Calculated properties

Q: What does PBEsol give for rhombohedral KNaSb₂O₆ (No. 146)?
A: The bulk modulus is 59 GPa.

Task: estimate the MACE-MPA-0 (machine-learned potential) result for cubic Zn₄HfSnO₈ (No. 216).
Answer: bulk modulus 144 GPa

Task: estimate the PET-OMAD-S (machine-learned potential) result for ScZr2C3 (I4/mmm).
Answer: bulk modulus 205 GPa

Task: estimate the PET-OMAD-S (machine-learned potential) result for Mg5CdSSe2Te3 (Cm).
Answer: bulk modulus 41 GPa

Q: What does PET-OMat-S (machine-learned potential) give for cubic Mn₆MgInC₂ (No. 225)?
A: The bulk modulus is 114 GPa.

Task: estimate the MACE-MPA-0 (machine-learned potential) result for orthorhombic In₂ScN₃ (No. 36).
Answer: bulk modulus 113 GPa

Q: What does PBE give for Ce3ZrO8 (Pm-3m)?
A: The bulk modulus is 188 GPa.

Q: What does PBEsol give for trigonal NbVN₂ (No. 156)?
A: The bulk modulus is 245 GPa.

As measured, CaSnO3 (Pnma) has a bulk modulus of 166 GPa (powder, ultrasonic interferometry).
Task: estimate the PBEsol result for rhombohedral calcium stannate (No. 148).
Answer: bulk modulus 121 GPa

Q: What does PET-OMat-S (machine-learned potential) give for orthorhombic Mg₃Sn (No. 65)?
A: The bulk modulus is 45 GPa.

Task: estimate the LDA result for monoclinic Sn₂Ge₂S₃Te (No. 6).
Answer: bulk modulus 40 GPa

Task: estimate the PBEsol result for tetragonal TaNbP₂O₁₀ (No. 99).
Answer: bulk modulus 130 GPa

In experiments on Si (Fd-3m), the bulk modulus is 99.2 GPa.
Q: What does GFN1-xTB (tight binding) give for diamond cubic silicon (No. 227)?
A: The bulk modulus is 84 GPa.

Q: What does GFN1-xTB (tight binding) give for cubic ordered Al₀.₂₅In₀.₇₅N (No. 215)?
A: The bulk modulus is 80 GPa.

Q: What does LDA give for cubic Y₃BiCl₁₂ (No. 229)?
A: The bulk modulus is 43 GPa.

Q: What does MACE-MPA-0 (machine-learned potential) give for InScGaAlO6 (R3)?
A: The bulk modulus is 183 GPa.

Task: estimate the SevenNet-0+D3(BJ) (machine-learned potential) result for trigonal W₂Mo₂S₇Se (No. 156).
Answer: bulk modulus 61 GPa

Task: estimate the PBE+D3(BJ) result for rhombohedral RbLaCl₄ (No. 166).
Answer: bulk modulus 26 GPa

Task: estimate the SevenNet-0+D3(BJ) (machine-learned potential) result for monoclinic ordered Sc₀.₈Al₀.₂N (No. 12).
Answer: bulk modulus 230 GPa

Task: estimate the PET-OMAD-S (machine-learned potential) result for rhombohedral Al₂NP (No. 166).
Answer: bulk modulus 158 GPa

Q: What does PBEsol give for rhombohedral ordered ZnSe₀.₂Te₀.₈ (No. 160)?
A: The bulk modulus is 53 GPa.

Task: estimate the MEAM (force field) result for monoclinic Co₂Cu (No. 10).
Answer: bulk modulus 187 GPa

Task: estimate the PET-OMAD-S (machine-learned potential) result for orthorhombic Ag₅Cl₃IBr (No. 44).
Answer: bulk modulus 50 GPa

Task: estimate the SevenNet-l3i5 (machine-learned potential) result for trigonal HfZrCN (No. 156).
Answer: bulk modulus 237 GPa